crystal & symmetry & case & functional & remark & result & experiment \\
\hline
GaN & P42/mnm & at 4 GPa & GGA-PBEsol & - & volume 12 Å³ per atom & GaN (P63mc) at ambient pressure: volume 11.52 Å³/atom (diffraction) \\
MgBe$_2$ZnS$_4$ & P$\bar{4}$2m, #111 & - & r2SCAN+D3(BJ)-ATM & - & hole mass (harmonic mean over directions) 0.541 m_e; highest zone-centre vibration of the computed cell 563.8 cm⁻¹ & - \\
AgBrCl & P2$_1$/m, #11 & -1% uniaxial strain along [010] & rVV10 & - & volume 26 Å³ per atom & - \\
Mg$_2$Zn$_3$S$_3$Se$_2$ & R3m, #160 & - & PET-MAD-S 1.6 (machine-learned potential) & without LO-TO splitting & highest zone-center phonon frequency 400 cm⁻¹ & - \\